First-principles data

germanium disulphide in Pmc2$_{1}$, orthorhombic by r²SCAN+rVV10 -> heat of formation -0.36 eV atom⁻¹; vs lab value: GeS2 (P21/c): formation enthalpy -125 kJ/mol (at 298 K, by fluorine bomb calorimetry)
InGe2 in R-3m by DFT (r2SCAN) -> heat of formation 0.02 eV atom⁻¹
Ti$_{4}$NbAl in P3m1, trigonal by DFT (r2SCAN) -> heat of formation -0.14 eV atom⁻¹
Ga$_{2}$Sn$_{2}$O$_{3}$ in P1, triclinic by r²SCAN+rVV10 -> heat of formation -1.48 eV atom⁻¹
W$_{2}$RuSi$_{3}$ in Pnma, orthorhombic by DFT (r2SCAN) -> heat of formation -0.21 eV atom⁻¹
Hf$_{6}$Ge in Pbcm, orthorhombic by DFT (r2SCAN) -> heat of formation -0.16 eV atom⁻¹
Ba$_{3}$ZrO$_{5}$ in C2, monoclinic by DFT (r2SCAN) -> heat of formation -3.23 eV atom⁻¹
rodolicoite (ferric orthophosphate) by r²SCAN+U -> heat of formation -2.18 eV atom⁻¹; vs lab value: formation enthalpy -1267 kJ/mol, or -2.189 eV/atom (α, 298 K)